cristobalite-type BAsO4
functional: DFT (PBEsol)
theoretical Eg^dir: 4.866 eV

Sc2AlN3 (space group I4/mmm), +4.5% uniaxial strain along [001]
functional: DFT (PBEsol)
theoretical Eg^dir: 0.361 eV

layered LiRhO2
functional: DFT (PBE)
theoretical Eg^dir: 1.366 eV

3C-SiC
functional: HSE06@PBE
theoretical Eg^dir: 5.768 eV
measured: smallest direct gap 5.8 eV (3C, X5v-X1c critical point transition, assigned with band calculation, reflectivity)

AlBP2 (space group P3m1), +1.5% uniaxial strain along [1-100]
functional: r2SCAN meta-GGA
theoretical Eg^dir: 1.433 eV

Ca2ZnP2 (space group I4/mmm)
functional: HSE06@PBE
theoretical Eg^dir: 1.924 eV

GaAlN2 (space group P3m1)
functional: HSE06@PBE
theoretical Eg^dir: 4.197 eV

cubic BP, +1% strain along [111], no Poisson relaxation
functional: GFN1-xTB (tight binding)
theoretical Eg^dir: 3.038 eV
measured: BP (F-43m): smallest direct gap 4.25 eV (film, photo- and electroreflectance)

zinc-blende AlSb, +1.5% axial strain in the [111] direction
functional: HSE06@PBE
theoretical Eg^dir: 2.109 eV
measured: unstrained AlSb (F-43m): smallest direct gap 2.2 eV (Gamma-point gap)

2H-SnS2, -1.5% axial strain in the [1-100] direction
functional: PBE+D3(BJ)
theoretical Eg^dir: 1.832 eV
measured: unstrained SnS2 (P-3m1): smallest direct gap 2.88 eV (optical measurement)

marcasite-type FeSe2
functional: PBE0
remark: doubtful: the step to a band edge, which was taken from another method's bands, may not hold here
theoretical Eg^dir: 2.757 eV

rock-salt NaF (space group Fm-3m), -3% axial strain in the [110] direction
functional: GW (G₀W₀@PBEsol)
theoretical Eg^dir: 10.66 eV
measured: unstrained NaF (Fm-3m): band gap 11.5 eV